NbC (F-43m, #216)
functional: GGA-PBEsol
average volume per atom: 14 A^3/atom
expt.: NbC (Fm-3m): volume 11.16 Å³/atom (diffraction)

ordered Sn0.125Ge0.875 (Pmm2, #25)
functional: GFN1-xTB (tight binding)
average volume per atom: 25 A^3/atom

ordered In0.5Al0.5P (Ima2, #46)
functional: GGA-PBE
average volume per atom: 23 A^3/atom

Co6MoSi6 (P6/mmm, #191)
functional: GFN1-xTB (tight binding)
average volume per atom: 12 A^3/atom

ordered MnSe0.5Te0.5 (P-6m2, #187), -1% biaxial strain in the (11-20) plane
functional: PET-OMat-S (machine-learned potential)
average volume per atom: 21 A^3/atom

rock-salt RbCl (Fm-3m), at 4.5 GPa
functional: r²SCAN
average volume per atom: 30 A^3/atom
expt.: RbCl (Fm-3m) at ambient pressure: volume 35.63 Å³/atom (diffraction)

Pt4AuCuSn2 (Amm2, #38)
functional: LDA
average volume per atom: 16 A^3/atom

NiCu7 (C2/m, #12), +2.4% biaxial strain in the (001) plane
functional: GFN1-xTB (tight binding)
average volume per atom: 14 A^3/atom